Crystal, Space group, Case, Functional, Remark, Result, expt.
InGaS2, -, "2D slab, fixed InGaSe2 cell", HSE06@PBE, doubtful, VBM depth below vacuum 6.55 eV, -
beta-Si3N4, -, relaxed from P63, DFT (PBEsol), without LO-TO splitting, highest Γ-point phonon frequency 1041 cm-1, "highest zone-centre phonon = 1045 cm⁻¹ (beta, ceramic, 300 K, micro-Raman)"
Mn2CoSb, "F-43m, #216", -, DFT-LDA, -, density of electronic states g(E) within roughly 0.2 eV on either side of the Fermi level 0.816 states/eV per atom; Fermi-surface average of v_F 1.331 10⁵ m/s; spin polarization around the Fermi energy 94.98 %; highest spin magnetic moment among all atomic sites 2.773 μ_B, -
GdTiO3, Pnma, -, PBE+U, -, magnetic moment 1.20 μB/atom, "saturation moment per atom = 1.2 μB (single crystal, magnetometry)"
ilmenite-type MgGeO3, -, -, rigid-ion Morse (force field), -, Hill shear modulus 91.36 GPa; modulus of elasticity (Hill average) 235.9 GPa; C11 379.0 GPa; C12 145.8 GPa; C13 89.96 GPa; C33 304.4 GPa, -
Pb3ZrTi2O9, "Cmm2, #35", -, DFT (PBE), -, m_h* (harmonic average over directions) 0.592 mₑ; Hill shear modulus 32.13 GPa; modulus of elasticity (Hill average) 81.56 GPa; Poisson's ratio (Hill) 0.269; longitudinal wave velocity of the polycrystalline aggregate 3.716 km s⁻¹, -
CdAgCu2, "P4/mmm, #123", -, PET-OMAD-S (machine-learned potential), -, K_0 117 GPa, -
Ga2AlAs3, P3m1, -, PBE0@PBE, -, theoretical electronic band gap 2.17 eV, -
Co5Cu, "P-6m2, #187", -, SevenNet-0 (machine-learned potential), -, atomic volume 11.0 Å^3/atom, -
WMo3S4Te4, "Pm, #6", -, GW (G0W0 from PBEsol), -, theoretical smallest valence-to-conduction band gap at the same k-point 1.244 eV, -
Sc3InN4, "C2/m, #12", "C2/m ordered phase, 46% dissimilar pairs", DFT (PBEsol), -, atomic volume 11.6 Å^3/atom, -
Zr3HfO8, "Amm2, #38", -, SevenNet-l3i5 (machine-learned potential), -, atomic volume 11.6 Å^3/atom, -
WTeO3Se3, "Cmm2, #35", pressure: 3 GPa, PET-OMAD-S (machine-learned potential), -, atomic volume 23.5 Å^3/atom, -
MgSiN2, "P-6m2, #187", -, PBE+D3(BJ), -, density of electronic states g(E) within roughly 0.2 eV on either side of the Fermi level 0.614 states/eV per atom; Fermi-surface average of v_F 2.077 10⁵ m/s, -
ZrTa2C3, Immm, -, MACE-MPA-0 (machine-learned potential), -, atomic volume 11.7 Å^3/atom, -
Hf2ZrTi2N5, "R3m, #160", -, DFT-LDA, -, theoretical electronic band gap 0.00 eV, -
BiSb3Se4Te2, "Pm, #6", +3% biaxial strain parallel to (001), MACE-MPA-0+D3(BJ) (machine-learned potential), -, E(ε) − E(0) 9.376 meV/atom; average in-plane stress (tensile positive) 1.736 GPa, -
Ba2SnTiO6, "Fm-3m, #225", -, DFT (PBE), -, atomic volume 13.9 Å^3/atom, -
tetragonal TlS, I4/mcm, -, PET-OMat-S (machine-learned potential), without LO-TO splitting, highest Γ-point phonon frequency 282 cm-1, -
YScAl4N6, Cm, -1.5% biaxial strain in the (001) plane, DFT (PBE), -, conduction-band effective mass 0.44 mₑ, -
FePt2Ni, Cmmm, -, PET-OMat-S (machine-learned potential), -, atomic volume 13.2 Å^3/atom, -
wurtzite GaAs, P63mc, -2.4% uniaxial strain along [1-100], HSE06@PBE, -, theoretical smallest valence-to-conduction band gap at the same k-point 1.050 eV, unstrained GaAs (F-43m): band gap = 1.4 eV (300 K)
LaY, P-6m2, at 4 GPa, DFT-LDA, -, dilatation ΔV/V -8.784 %, -
Pb4S3Se, "R-3m, #166", -, PET-OMAD-S (machine-learned potential), -, atomic volume 26.4 Å^3/atom, -
In2Al3As5, "R3m, #160", +3% biaxial strain parallel to (0001), LAK, -, conduction-band effective mass 0.08 mₑ, -
Ru2NiSi6, "I4/mmm, #139", -, PET-OMat-S (machine-learned potential), -, lowest optical phonon frequency at Γ (imaginary shown as negative) 95.08 cm-1, -
GaInAs2, "P3m1, #156", -, GFN1-xTB (tight binding), -, lowest optical phonon frequency at Γ (imaginary shown as negative) 12.53 cm-1, -
AlB2-type CrB2, -, pressure: 16 GPa, DFT (PBEsol), -, magnetic moment 0.22 μB/atom, -
ZB InP, -, [001] axis strained uniaxially by +0.8%, PBE+D3(BJ), -, theoretical smallest valence-to-conduction band gap at the same k-point 0.593 eV, "unstrained InP (sphalerite, F-43m): band gap = 1.35 eV (at Γ)"
Fe7Pt8Mn, Cmmm, -, DFT (PBEsol), -, density of electronic states g(E) within roughly 0.4 eV on either side of the Fermi level 0.818 states/eV per atom; spin polarization around the Fermi energy -24.35 %; highest spin magnetic moment among all atomic sites 3.354 μ_B, -
Ni3Si, "Pm-3m, #221", -, DFT (PBEsol), -, a-axis length 3.461 Å; mass per unit volume 8.178 g/cc; mean NN distance 2.447 Å; shortest Ni nearest-neighbour distance 2.447 Å; maximum first-shell bond length around nickel 2.447 Å, "a = 3.5 Å (L1_2), density = 7.87 g/cm³ (cubic, calculated from X-ray lattice constants)"
Mg3ZnO4, "Cmmm, #65", -, GW (G0W0 from PBE), -, theoretical smallest valence-to-conduction band gap at the same k-point 5.680 eV, -